First-principles data

1. orthorhombic Y5ScRh3Pd3 (Imm2, No. 44): DFT-r2SCAN lattice parameter along the a axis 4.846 angstrom, unit cell dimension b 14.59 angstrom, lattice parameter c 6.817 angstrom, mass per unit volume 7.702 g/cm³, mean nearest-neighbour distance 2.909 angstrom
2. trigonal Co3CuTi2 (P3m1, No. 156), under 4.5 GPa: DFT-PBEsol lattice parameter along the a axis 2.561 angstrom, lattice parameter c 12.48 angstrom, mass per unit volume 7.868 g/cm³, mean nearest-neighbour distance 2.476 angstrom, average distance from the Ti site to its 12 nearest neighbors 2.584 angstrom
3. H-type lanthanum pyrosilicate, +1.6% axial strain in the [010] direction: DFT-r2SCAN lattice parameter along the a axis 6.806 angstrom, unit cell dimension b 6.984 angstrom, lattice parameter c 12.48 angstrom, mass per unit volume 5.034 g/cm³, mean nearest-neighbour distance 1.765 angstrom, shortest O–neighbor distance in the first coordination shell 1.600 angstrom [measured: La2Si2O7 (P-1): a = 6.811, b = 6.866, c = 12.502 Å (single crystal, single-crystal diffraction, on the paper's own axes); unstrained La2Si2O7 (type G (pseudo-orthorhombic, P21/n), P21/c): density 4.71 g/cm³ (powder, X-ray density)]
4. hexagonal zinc monosulfide (P6_3mc, No. 186), under 10 GPa: DFT-r2SCAN lattice parameter along the a axis 3.682 angstrom, lattice parameter c 48.14 angstrom, mass per unit volume 4.580 g/cm³, mean nearest-neighbour distance 2.255 angstrom, shortest Zn–neighbor distance in the first coordination shell 2.254 angstrom, largest Zn–ligand distance in the first coordination shell 2.259 angstrom [measured: ZnS (16-layer polytype, P63mc) at ambient pressure: a = 3.82, c = 50.08 Å (diffraction); ZnS (hexagonal, P63mc) at ambient pressure: density 4.09 g/cm³]